According to HSE06 hybrid DFT, BiSbSnTe₄ (space group R3m, rhombohedral) has a theoretical band gap Eg of 0.49 eV.

At the HSE06 hybrid DFT level, SnGe2Si5 (space group Cm) shows a theoretical band gap Eg of 0.90 eV.

According to DFT (PBEsol), the Au₄Cu(001) surface (space group C2/m, monoclinic) (17.5 Å film) has a theoretical band gap Eg of 0.00 eV.

Measurements on AgInS2 (Pna21) find a band gap of 1.98 eV (300 K, polarized electroreflectance). According to HSE06@PBE, orthorhombic silver indium sulfide has a theoretical band gap Eg of 1.59 eV.

According to HSEsol, the magnesium metavanadate(010) surface (space group C2/m, monoclinic) (6.9 Å film) has a theoretical band gap Eg of 4.29 eV.

According to DFT (PBEsol), the CrMnTe₂(112̄0) surface (space group P3̄m1, trigonal) (6.1 Å film) has a theoretical band gap Eg of 0.00 eV.

At the WC level, a film with its surfaces parallel to the (001) planes of copper (about 7 Å thick) shows a theoretical band gap Eg of 0.00 eV.

According to DFT (PBEsol), Hf₃Sb₂Ta₃ (space group Pmm2, orthorhombic) has a theoretical band gap Eg of 0.00 eV.

At the HSE06 hybrid DFT level, As₃In₄Sb (space group I4̄2m, tetragonal) shows a theoretical band gap Eg of 0.34 eV.

At the r2SCAN meta-GGA level, the (100) surface of Cu3Al (space group Pmmn) (6.3 Å film) shows a theoretical band gap Eg of 0.00 eV.

At the DFT (PBE) level, the Ba₃Sr(110) surface (space group Fm3̄m, cubic) (6.8 Å film) shows a theoretical band gap Eg of 0.00 eV.

According to DFT (PBE), a film with its surfaces parallel to the (001) planes of HZO (about 7 Å thick ({100} on the underlying tetragonal axes), with Se for the outermost O) has a theoretical band gap Eg of 0.00 eV.

At the HSE06 hybrid DFT level, the (11-20) surface of SnGe4STe4 (space group R3m) (6.3 Å film) shows a theoretical band gap Eg of 0.76 eV.

When MgSiN2 (Pna21) is measured, the band gap is 5.6 eV (X-ray emission and absorption). According to PW91, chalcopyrite magnesium silicon nitride has a theoretical band gap Eg of 3.51 eV.

As measured, bulk Bi2Se2Te (alloy, R-3m) has a band gap of 0.25 eV (ARPES at 10-80 K). At the HSE06@PBE level, a freestanding sheet of tetradymite-type Bi₂Se₂Te (2 layers) shows a theoretical band gap Eg of 1.30 eV.

According to HSE06 hybrid DFT, GaIn₂N₃ (space group P3m1, trigonal) has a theoretical band gap Eg of 0.99 eV.

According to HSE06@PBE, LaAlH6 (space group R-3m) has a theoretical band gap Eg of 3.45 eV.

According to PBEsol0, Ge₄Se₃Te (space group R3m, rhombohedral) has a theoretical band gap Eg of 1.36 eV.

According to r2SCAN meta-GGA, cadmium hafnate (space group R3c, rhombohedral) has a theoretical band gap Eg of 3.06 eV.

According to HSE06 hybrid DFT, a freestanding sheet of AsBrSn₂ (space group Pmn2₁, orthorhombic) (2 layers) has a theoretical band gap Eg of 0.80 eV.

At the HSE06 hybrid DFT level, Ge₂HfN₄O₂Si (space group P1, triclinic) shows a theoretical band gap Eg of 4.62 eV.

At the HSE06 hybrid DFT level, Cl₂CuLi (space group P3m1, trigonal) shows a theoretical band gap Eg of 3.28 eV.

According to HSE06@PBE, a film with its surfaces parallel to the (0001) planes of silicon nitride (about 7 Å thick, with P for the outermost N) has a theoretical band gap Eg of 2.81 eV.

At the DFT (PBE) level, C₆GePbSi₆Sn₂ (space group Pm, monoclinic) shows a theoretical band gap Eg of 0.00 eV.

Measurements on bulk In4Te3 (In4Se3 type, orthorhombic, Pnnm) find a band gap of 0.48 eV (direct). According to DFT-LDA, the tetraindium tritelluride(101̄1) surface (space group R3̄m, rhombohedral) (3.7 Å film) has a theoretical band gap Eg of 0.00 eV.

At the DFT (PBE) level, the BeO₂Zn(110) surface (space group I4̄2d, tetragonal) (4.6 Å film) shows a theoretical band gap Eg of 2.68 eV.

According to HSE06@PBE, the CdS₂Zn(112̄0) surface (space group R3m, rhombohedral) (5.9 Å film) has a theoretical band gap Eg of 3.08 eV.

According to PBE0@PBE, the MgSe₂Zn(112̄0) surface (space group P3m1, trigonal) (4.1 Å film) has a theoretical band gap Eg of 4.61 eV.

In the lab, Cd0.5Zn0.5S0.5Se0.5 (wurtzite, P63mc) shows a band gap of 2.43 eV (film, 300 K, optical transmission). According to DFT (PBEsol), the CdSSeZn(112̄0) surface (space group R3m, rhombohedral) (8.0 Å film) has a theoretical band gap Eg of 1.71 eV.

According to DFT-LDA, the AuIrSn₂Zr₂(112̄0) surface (space group R3m, rhombohedral) (4.5 Å film) has a theoretical band gap Eg of 0.19 eV.

According to DFT (PBE), a film with its surfaces parallel to the (110) planes of aluminum arsenide (about 12 Å thick, with P for the outermost As) has a theoretical band gap Eg of 1.04 eV.

Experimentally, MgO3Zn2 (alloy, P63mc) has a band gap of 3.99 eV (film, optical transmission). At the DFT-LDA level, the MgO₃Zn₂(112̄0) surface (space group P3m1, trigonal) (9.6 Å film) shows a theoretical band gap Eg of 1.65 eV.